Benchmark for C6H4Cl (P-1)

Volume
- calculated, a learned potential, on a structure that the potential relaxed and DFT didn't, by a learned potential, on a structure that it relaxed and DFT didn't: 10.58 Å³/atom
- experiment: 10.75 Å³/atom (125 K, diffraction)